Computed values

| formula | symmetry | system | functional | result | experimental value |
|---|---|---|---|---|---|
| Ti4CdAu | P4/mmm | 1 + 1 superlattice | WC | DOS near EF (about ±0.4 eV) 0.857 states/eV per atom | - |
| Mo2B3 | Cmcm, orthorhombic | - | PBEsol | atomic volume 9.3 Å³/atom | - |
| NiZnGa | P42/mmc | - | r2SCAN | E_form -0.29 eV per atom | - |
| InSn | P4/mmm | 3 + 3 superlattice | HSE06 | calculated bandgap energy 0.00 eV | InSn (phase not stated): band gap = 0 eV (a metal, no gap) |
| Ti3Pb | Pm-3n, cubic | - | PBEsol | atomic volume 17.9 Å³/atom | - |
| Th2SnPbS6 | Pm, monoclinic | m/n superlattice, m = 1, n = 1 | MACE-MPA-0+D3(BJ) (machine-learned potential) | Debye temperature from elastic constants 238.8 K | - |
| VSe2 | R3m, rhombohedral | - | rev-vdW-DF2 | DOS near EF (about ±0.4 eV) 0.611 states/eV per atom; spin polarization near the Fermi level -11.60 %; largest atomic spin magnetic moment 0.745 Bohr magnetons | - |
| SrNiSnGe2 | I4mm, tetragonal | - | r2SCAN | E_form -0.42 eV per atom | - |
| Rh4CuAl3 | Pmmm, orthorhombic | - | PBEsol | DOS near EF (about ±0.4 eV) 0.414 states/eV per atom | - |
| Al2Ga2N2PAs | Cm, monoclinic | m/n superlattice, m = 2, n = 2 | PBEsol | reflectivity at 589 nm 25.61 %; refractive index at 589 nm 3.007; imaginary refractive index (589 nm) 0.338; refractive index at 193 nm 2.041; imaginary refractive index (193 nm) 2.398 | - |
| SrMgPF | P4/nmm, tetragonal | - | PBEsol | atomic volume 19.4 Å³/atom | - |
| TiZnMg2 | P4/mmm, tetragonal | - | PBEsol | atomic volume 17.5 Å³/atom | - |
| TiNbCoNiCu2 | P3m1, trigonal | m/n superlattice, m = 1, n = 1 | rev-vdW-DF2 | calculated bandgap energy 0.00 eV | - |
| Cu2SiGeAs2S2 | R3m | 2 + 2 superlattice | r2SCAN | E_form -0.32 eV per atom | - |
| VSe2H | - | sheet | PBEsol+DMFT | largest local d moment surviving at long times in the paramagnet 0.000 Bohr magnetons; largest equal-time local magnetic moment of any d shell 1.755 Bohr magnetons | - |
| wurtzite MgS | P6_3mc, hexagonal | - | HSE06 | atomic volume 22.6 Å³/atom | MgS (Fm-3m): volume = 17.61 Å³/atom (diffraction) |